First-principles data

| formula | symmetry | case | measured | functional | result |
|---|---|---|---|---|---|
| CoFe2 | P-3m1, no. 164 | (0001) in-plane biaxial strain of -3% | - | r²SCAN | magnetization M 2.4 Bohr magnetons per atom |
| AgO6Y3 | P2/m, no. 10 | - | - | HSE06 | theoretical VBM–CBM gap 2.4 eV |
| 2H-CSi | P6_3mc, no. 186 | (11-20) in-plane biaxial strain of +1.6% | unstrained CSi (P63mc): volume 10.34 Å³/atom (diffraction) | PET-MAD-S 1.6 (machine-learned potential) | mean atomic volume 11 Å^3/atom |
| IrRbTe2 | P6_3/mmc, no. 194 | - | - | PBEsol | conduction-band effective mass 0.23 m0 |
| LiInS2 | P3m1 | - | - | LDA | conduction-band effective mass 0.55 m0 |
| AlTa4W3 | Pmmm, no. 47 | - | - | HSE06 | mean atomic volume 17 Å^3/atom |
| Pt3SeS5 | R3 | - | - | LDA | theoretical VBM–CBM gap 0.4 eV |
| ordered ZnS0.8Te0.2 | R3m, no. 160 | - | - | PBE0 | theoretical lowest direct bandgap 1.835 eV |